We ran PET-OMat-S (machine-learned potential) on Zr6MnInBi in P-6 and found that its transverse speed of sound in a polycrystal is 2.313 km/s and its elastic Debye temperature is 274.4 K.

We ran MACE-MPA-0 (machine-learned potential) on a neutral tin-site vacancy (site 1 of 2) in AgSn2Sb3 in Cc (36-atom supercell, referenced to the pure elements) (remark: doubtful: a label or description may not fit the structure that was computed) and found that its defect formation energy is 0.54 eV.

When a neutral sulfur-site vacancy in In2CuMnS4 in I-42m (32-atom supercell, referenced to the pure elements) is calculated with DFT-HSE06 (remark: doubtful: it includes the strain energy of another functional's geometry), the defect formation energy is 0.36 eV.

When Ni4Zn3Ge in Fmmm is calculated with DFT-PBEsol, the density of states within about 0.4 eV of the Fermi level is 0.478 states/eV per atom.

When As substituting for Te (site 3 of 8) in Cd7ZnTe8 in P3m1 (1 in 24) is calculated with r²SCAN+rVV10, the substitution energy is 1.60 eV.

We ran DFT-r2SCAN on Ti2Al3 in I4/mmm and found that its lattice constant a is 2.789 Å, its lattice constant c is 21.11 Å, its density is 3.575 g/cm³, its mean distance to the nearest neighbour is 2.789 Å and its shortest distance between two atoms is 2.789 Å.

We ran EAM (force field) on CoCu in R3m and found that its elastic constant C44 is 49.49 GPa and its Poisson's ratio (Hill average) is 0.315.

When a neutral mercury-site vacancy in CdHg2S3 in I-4m2 (30-atom supercell, referenced to the pure elements) is calculated with DFT (LDA) (remark: doubtful: it includes the strain energy of another functional's geometry), the defect formation energy is 2.97 eV.

When AlPtPd2 in C2/m is calculated with PET-OMAD-S (machine-learned potential), the shear modulus (Hill average) is 64.56 GPa, the Young's modulus (Hill average) is 174.0 GPa, the elastic constant C11 is 239.4 GPa, the elastic constant C12 is 174.4 GPa, the elastic constant C13 is 160.8 GPa and the elastic constant C33 is 245.2 GPa.

When the (110) facet of Y4Au5In in P4/mmm (film 7.5 angstroms in thickness) is calculated with PET-MAD-S 1.6 (machine-learned potential), the surface energy is 0.97 J/m2.

When La2C2N4O in C2/c is calculated with AM05, the theoretical widest gap near the Fermi level is 3.286 eV and the theoretical gap between filled and empty levels is 3.286 eV.

When Pt3TeSe5 in Cm is calculated with rev-vdW-DF2, the volume is 21.5 Å³/atom.

In the lab, SnClI (Pnma) shows a = 8.42, b = 4.43, c = 10.04 Å (X-ray diffraction, on the paper's own axes). We ran r²SCAN+rVV10 on SnClI in Pnma and found that its lattice constant a is 8.526 Å, its lattice constant b is 4.387 Å and its lattice constant c is 10.14 Å.

When SrZnO2 in Pna21 is calculated with vdW-DF-cx (remark: doubtful), the hole mass (harmonic mean over directions) is 4.828 m_e.

In the lab, CoPt3 (Pm-3m) shows an ordered moment of 1.64 μB (for Co, polarized neutron diffraction). We ran DFT-HSE06 on CoPt3 in Pmmm and found that its density of states within about 0.4 eV of the Fermi level is 0.556 states/eV per atom, its spin polarisation near the Fermi level is -20.97 %, its shear modulus (Hill average) is 78.48 GPa, its Young's modulus (Hill average) is 210.9 GPa, its largest spin moment on one atom is 2.500 μB and its Poisson's ratio (Hill average) is 0.344.

When the (10-10) surface of LiRhSe2 in P-3m1 (9.8 Å film) is calculated with MS2, the ionization energy is 5.31 eV.